Calculations on a bromine-on-sulfur substitution in Y<sub>4</sub>SeS<sub>2</sub> [R-3m] (substitution level 1/8) with r2SCAN meta-GGA yield a ΔE<sub>sub</sub> of 2.4 eV.

Calculations on a neutral I vacancy in Rb2NbBr4I2 [I4/mmm] (36-atom cell, from the pure elements) with rev-vdW-DF2 (remark: doubtful: it includes the strain energy of another functional's geometry) yield a defect formation enthalpy ΔH<sub>f</sub> of 2.5 eV.

With r2SCAN meta-GGA, we obtain for a neutral nitrogen vacancy defect (next to 3 W and 3 Zr) in ZrNbW<sub>2</sub>N<sub>4</sub> [P-6m2] (cell size N<sub>atoms</sub> = 32) a mean outward NN displacement Δr around the defect of -0.040 Å and a maximum host-atom displacement Δr<sub>max</sub> of 0.113 Å.

Experimentally, LiInSe2 (Pna21) has a band gap of 2.8 eV (295 K, optical absorption). Calculations on LISe [I4<sub>1</sub>/amd] with GGA-PBEsol yield a computed largest energy gap near the Fermi level of 0.334 eV and a computed gap between the highest occupied and lowest unoccupied levels of 0.334 eV.

Calculations on a chlorine-on-sulfur substitution in Cu<sub>2</sub>ZnSiS<sub>2</sub>Se<sub>2</sub> [C2] (Cl doping level: 10%) with GGA-PBEsol yield a lattice constant a of 12.00 Å, a cell length b of 5.364 Å, a c of 5.373 Å, an avg. dopant–NN distance (4 neighbors) of 2.473 Å and a ΔV<sub>atom</sub>/V<sub>atom</sub> of 1.434 %.

With r2SCAN meta-GGA, we obtain for CaY2ZrO6 [R3] a lattice constant a of 5.708 Å and a c of 14.95 Å.

With r2SCAN meta-GGA, we obtain for Na<sub>2</sub>ZrTeO<sub>6</sub> (11-20) [R-3] (5.5 Å thick) a VBM depth below vacuum of 6.3 eV.

With PBEsol+U, we obtain for a titanium-on-yttrium substitution in yttrium monoaluminate [R-3c] (substitution level 1/8) a net μ<sub>spin</sub> per cell of 1 Bohr magnetons and a largest atomic spin magnetic moment of 0.906 Bohr magnetons.

With r2SCAN meta-GGA, we obtain for a neutral Sc vacancy (next to 12 Cu, 3 Pd and 1 Sc) in Sc3PdCu8 [P3m1] (36-atom cell, from the pure elements) a defect formation enthalpy ΔH<sub>f</sub> of 3.4 eV.

Calculations on F substituting for O (4-fold site) in Rb2Li2ThO4 [C2/m] (1 in 16) with GGA-PBEsol yield a ΔE<sub>sub</sub> of 0.8 eV.

With r2SCAN meta-GGA, we obtain for Ru<sub>3</sub>Ir [P-6m2] a ΔE<sub>f</sub> of 0.0 eV atom⁻¹.

Calculations on La<sub>2</sub>CoAg [P2<sub>1</sub>/m] with r2SCAN+rVV10 yield a volume per atom of 25 Å³ per atom.

Calculations on Ca<sub>5</sub>Au<sub>2</sub> (001) [C2/c] (11.4 Å thick) with r2SCAN meta-GGA yield an average nearest-neighbor distance of 2.961 Å, a separation of the film's two opposite outermost atomic planes of 10.10 Å and a minimum distance between any two atoms of 2.820 Å.

Calculations on Y8Bi2Te3S3 [C2/m] with WC (remark: doubtful: it includes the strain energy of another functional's geometry) yield a ΔE<sub>f</sub> of -1.5 eV atom⁻¹.

Calculations on Hf substituting for Sr (site 2 of 2) in Sr3TaAl2O9 [P-3m1] (1 in 9) with r2SCAN+SOC yield an average DOS within approximately ±0.4 eV of the Fermi level of 0.289 states/eV per atom.

Calculations on a nickel-on-silver substitution (site 7 of 8) in AuAg<sub>8</sub>In<sub>3</sub> [P3m1] (substitution level 1/32) with r2SCAN meta-GGA yield an average DOS within approximately ±0.4 eV of the Fermi level of 0.282 states/eV per atom.

Calculations on a film, in (100) orientation, of AgIn (thickness: approx. 13 Å, indexing: ordered cell, substitution: Al for outermost In) with HSE12s yield a computed E<sub>g</sub> of 0.0 eV.

With vdW-DF, we obtain for ScPt<sub>2</sub>Zn (110) [P4/mmm] (9.3 Å thick) a γ<sub>surf</sub> of 1.2 J/m².

With r2SCAN+D3(BJ), we obtain for an arsenic-on-selenium substitution (site 3 of 3) in TaPtSSe<sub>3</sub> [P3m1] (substitution level 1/12) a ΔE<sub>sub</sub> of 0.8 eV.

With HSE06 hybrid DFT, we obtain for the (110) surface of Mg2ScPd [F-43m] (7.1 Å film) an average DOS within approximately ±0.2 eV of the Fermi level of 0.582 states/eV per atom.

With r2SCAN meta-GGA, we obtain for hexagonal gadox (11-20) (7.6 Å thick) a largest atomic spin magnetic moment of 6.902 Bohr magnetons.

With GGA-PBEsol, we obtain for a silicon-on-gallium substitution (site 2 of 3) in ordered Ga<sub>1.5</sub>Al<sub>1.5</sub>BP<sub>4</sub> [R3m] (Si doping level: 16.7%) (remark: doubtful) a net μ<sub>spin</sub> per cell of 0.213 Bohr magnetons and a largest atomic spin magnetic moment of 0.014 Bohr magnetons.

With SevenNet-0 (machine-learned potential), we obtain for RbMoCl<sub>6</sub> [R-3m] (remark: doubtful: it relaxed to a cell whose proportions differ from the given one's by over 8%) a volume per atom of 32 Å³ per atom.

With HSE06 hybrid DFT, we obtain for Ba<sub>2</sub>Al (010) [C2/m] (9.1 Å thick) a computed E<sub>g</sub> of 0.0 eV.